Task: estimate the r2SCAN result for K2CdTiO4 [I-4].
Answer: lowest zone-center optical phonon frequency (negative if imaginary) 74.94 1/cm, average ε_∞ 3.138, n_∞ (orientational average) 1.772 and birefringence (n_e − n_o) -0.040

Task: estimate the rVV10 result for α-carbon tetrafluoride [C2/c, #15] (at 4 GPa).
Answer: V/N 10.3 Å³/atom
In the lab, CF4 (C2/c) at ambient pressure shows a volume of 13.28 Å³/atom (diffraction).

Task: estimate the PBEsol result for spinel zinc gallate (uniaxial [111] strain of -1.5%, laterally clamped).
Answer: E_strained − E_unstrained 2.470 meV/atom and σ (uniaxial, tension positive) -5.129 GPa

Q: What does PET-MAD-S 1.6 (machine-learned potential) give for hexagonal AlTaTi [P6_3/mmc, #194]?
A: The K_0 is 138 GPa.